Computed values

At the optB88-vdW level, MoCoAl2 in P4/mmm (remark: not the ground state; doubtful) shows a volume of 14 Å³ per atom.
According to r²SCAN, NbTaSi in I4/mmm has a volume of 17 Å³ per atom.
According to HSE, CaLaLuZn in I4/mmm has a volume of 32 Å³ per atom.
According to GGA-PBEsol, RbMgTlF4 in I4mm has a volume of 16 Å³ per atom.
According to optB86b-vdW, NbWRu6Si4 in I4/mmm has a volume of 13 Å³ per atom.
When unstrained Ca3SnO (Pm-3m) is measured, the volume is 22.59 Å³/atom (diffraction). At the GGA-PBEsol level, antiperovskite Ca3SnO in Pm-3m (-0.75% biaxial strain in the (111) plane) shows a volume of 21 Å³ per atom.
In experiments on unstrained NiTe (P63/mmc), the volume is 18.15 Å³/atom (diffraction). At the HSE06+D3(BJ) level, NiTe in R-3m (-2% uniaxial strain along [1-100]) shows a volume of 19 Å³ per atom.
According to r2SCAN+D4, Ca3GaO in Pm-3m has a volume of 22 Å³ per atom.
At the r²SCAN level, BaCo2GeP in I4mm shows a volume of 19 Å³ per atom.
According to DFT-LDA, Au4Al2Sn3BiSb2 in I-42m has a volume of 24 Å³ per atom.
At the N12 level, ScAu2Al in Fm-3m shows a volume of 17 Å³ per atom.
At the OFR2 level, Cs2ZnO2 in I4/mmm shows a volume of 26 Å³ per atom.